Calculated properties

rVV10 run on BiSb₃STe₅ (#6) (remark: doubtful: differences from other cells or methods may come from unequal k-meshes, smearings or other settings) finished: lowest zone-center optical phonon frequency (negative if imaginary) = 32.43 1/cm
DFT-PBEsol run on Al₂Cu₂Ag₂ZrHf (#115) finished: DOS near EF (about ±0.2 eV) = 0.345 states/eV per atom
DFT-HSE06 run on LiLaNI (R3m), on the lattice of LiLaNBr finished: theoretical bandgap energy = 3.01 eV
DFT-HSE06 run on cubic perovskite NbBaO₃ (#221) (remark: doubtful: it includes the strain energy of another functional's geometry) finished: formation energy per atom = -2.90 eV/atom
DFT-HSE06 run on rocksalt indium arsenide (#225), biaxial ε∥ = +2%, (001) plane (remark: without LO-TO splitting) finished: maximum zone-center phonon frequency (no LO-TO splitting) = 129 1/cm [experiment: unstrained InAs (F-43m): highest zone-centre phonon 217 cm⁻¹ (at room temperature, by Raman scattering)]
HSE12 run on NiLa₂O₂ (#139), cell parameters taken from La₂NiN₂ (remark: without LO-TO splitting) finished: maximum zone-center phonon frequency (no LO-TO splitting) = 541 1/cm
DFT-PBEsol run on La3AuS6 (P-1), -1.2% biaxial strain in the (001) plane finished: theoretical Eg (direct) = 1.092 eV
rVV10 run on Al₄Se₄BrClI₂ (#1) finished: bulk modulus B0 = 16 GPa
DFT-HSE06 run on ordered Ti₀.₅Hf₀.₅Zn₂ (#216), cell parameters taken from TiNbZn₄ finished: total magnetic moment per atom = 0.44 μ_B/atom
DFT-HSE06 run on CdZn₃Au₂Pd₆ (#107) finished: DOS near EF (about ±0.4 eV) = 0.193 states/eV per atom
DFT-r2SCAN run on Ga2SSe2 (Imm2) finished: formation energy per atom = -0.74 eV/atom
DFT (LDA) run on ordered Si₀.₅Sn₀.₅O₂ (#65) (remark: doubtful: it includes the strain energy of another functional's geometry) finished: formation energy per atom = -2.43 eV/atom